Simulation summary

crystal; space group; system; theory; remark; computed E_g [eV]; experiment
TaSn; P213; (001) surface plane, 5.4 Å film; optB88-vdW; -; 0.00; -
Pd4CoNi3Ge4; I-42m; -; DFT (PBEsol); -; 0.00; -
BaPd5Ga2; Immm; (010) surface plane, 10.6 Å film; r2SCAN meta-GGA; -; 0.00; -
BaCrO4; Cmcm; (001) surface plane, 15.9 Å film; HSE06 hybrid DFT; -; 3.97; bulk BaCrO4 (Pnma): optical gap = 2.63 eV (at an unstated temperature)
SrMgAl4; P6/mmm; (10-10) surface, 16.1 Å film; HSE06 hybrid DFT; -; 0.00; -
SrAuIn; Pnma; (100) surface plane, 7.7 Å film; HSE06 hybrid DFT; -; 0.00; -
HfSn2S6; P-31m; sheet, 2 layers; r2SCAN+D3(BJ); -; 1.35; -
Pu3Ga; Pm-3m; (111) surface, 10.3 Å film; DFT (PBEsol); not the ground state; 0.00; -
Hg2SeTe; P-4m2; (100) surface, 11.2 Å film; HSE06 hybrid DFT; -; 0.89; -
ZrRuCo4; F-43m; -; SOGGA11; -; 0.00; -
NbWTe4; Cm; sheet, 2 layers; vdW-DF2; -; 0.00; -
RhCu2; P-3m1; (0001) surface plane, 6.3 Å film; HSE06 hybrid DFT; -; 0.00; -